First-principles data

rock-salt CaO (Fm-3m) / HSE06 hybrid DFT / calculated direct gap Eg,dir 5.740 eV [measured: smallest direct gap 6.88 eV (NaCl type, single crystal, 2 K, direct gap at X point)]
CdMg4SSe4 (I-4m2) / r2SCAN meta-GGA (remark: without LO-TO splitting) / highest Γ-point phonon frequency 356 cm^-1
AgK₃Rb₂O₂Te (Pmm2), (100)-plane biaxial strain: +3% / r2SCAN meta-GGA / a-axis lattice constant 5.285 angstrom / b-axis lattice constant 5.689 angstrom / c 9.875 angstrom / mass density 3.108 g/cc / ⟨dNN⟩ 2.627 angstrom / minimum first-shell coordination distance d_min of K 2.664 angstrom
FeTlS₂ (C2/m) / r2SCAN meta-GGA (remark: not the ground state; doubtful) / mean atomic volume 22 A^3/atom [measured: volume 23.69 Å³/atom (diffraction)]
SnAl₅ (Cmmm) / SG4 / lowest zone-centre optic mode frequency (negative when imaginary) 49.10 cm^-1
VNi₂PO₇ (Cm) / HISS / lowest zone-centre optic mode frequency (negative when imaginary) 135.4 cm^-1
AuLiTe (F4̄3m) / DFT (PBEsol) / Voigt-Reuss-Hill Poisson ratio ν_VRH 0.359 / polycrystalline longitudinal sound velocity 3.255 km/s / transverse elastic wave velocity in the polycrystal 1.528 km/s / Debye temperature from elastic constants 183.0 K
silver metaborate (I4̄2d) / HSE06 hybrid DFT (remark: doubtful: it includes the strain energy of another functional's geometry) / formation enthalpy -1.5 eV/atom
Sn₃PbTe₄ (Cmmm) / r2SCAN meta-GGA / mean atomic volume 33 A^3/atom
Sr₂CN₂BrI (Cm), at the lattice parameters of Ba₂CN₂BrI / LAK / calculated VBM–CBM gap 3.8 eV
Heusler GaMnCo₂ (Fm3̄m), +4.5% strain along the [111] axis, no transverse cell relaxation / PET-OMat-S (machine-learned potential) (remark: without LO-TO splitting) / highest Γ-point phonon frequency 249 cm^-1 [measured: GaMnCo2 (Fm-3m): highest zone-centre phonon 260 cm⁻¹ (film, room-temperature infrared reflectance and transmittance)]
Zn₂Cu₃Sr (P6/mmm), at the lattice parameters of SrRh₃Zn₂ / HSE06 hybrid DFT / mean density of states in a window of roughly ±0.2 eV centred on EF 0.296 states/eV per atom